| Crystal | Space group | System | Theory | Remark | Result | experiment |
|---|---|---|---|---|---|---|
| monoclinic NiCuSn₂ intermetallic | No. 11 | - | PET-OMat-S (machine-learned potential) | - | cell volume per atom 17.6 Å³ per atom | - |
| Ti2CoAl5 | C2/m | - | PBEsol | - | computed band gap 0.00 eV | - |
| tetragonal yttrium antimonide Y₂Sb | No. 129 | - | HSE06 | - | stiffness matrix element C33 157.6 GPa; stiffness matrix element C44 36.93 GPa; Poisson's ratio ν_H in the Hill approximation 0.242; polycrystalline longitudinal sound velocity 4.488 km/s; isotropic aggregate V_S 2.617 km/s; θ_D from elastic constants 284.1 K | - |
| tetragonal Co₂Pt₃Ni₂ intermetallic | No. 107 | +1.2% uniaxial strain along [110] | EAM (force field) | - | cell volume per atom 12.5 Å³ per atom | - |
| orthorhombic Fe₃Co intermetallic | No. 71 | +4.5% biaxial strain in the (010) plane, other dimensions held | MEAM (force field) | - | strain energy 58.80 meV/atom; mean in-plane stress (negative in compression) 15.91 GPa | - |
| trigonal beryllium cadmium mercury selenide BeCdHgSe₃ | No. 156 | -0.5% biaxial strain in the (0001) plane | MVS | - | computed minimum direct band gap 1.645 eV | - |
| tetragonal ordered AlAs₀.₇₅Sb₀.₂₅ | No. 115 | - | DD-RSH-CAM | - | computed band gap 1.67 eV | - |
| monoclinic PbCdSSe | No. 10 | - | PET-OMAD-S (machine-learned potential) | - | lowest ω_opt(Γ) (< 0 if imaginary) -67.52 1/cm | - |
| WTa3Te8 | P-6m2 | at 8 GPa | HSEsol | - | computed band gap 0.00 eV | - |
| Li2BeSi | F-43m | - | mTASK | - | conduction-band effective mass 0.43 m₀ | - |
| Cu2In2SnSb | R3m | - | PBEsol | - | stiffness matrix element C44 22.32 GPa; Poisson's ratio ν_H in the Hill approximation 0.376; polycrystalline longitudinal sound velocity 3.592 km/s; isotropic aggregate V_S 1.600 km/s; θ_D from elastic constants 193.9 K | - |
| orthorhombic Sr₂PbO₄ (strontium orthoplumbate) | No. 64 | - | LDA | doubtful: it includes the strain energy of another functional's geometry | E_form -2.34 eV/atom | Sr2PbO4 (Pbam): formation enthalpy -1565 kJ/mol (powder, 298.15 K, isoperibol solution calorimetry in 6M HCl) |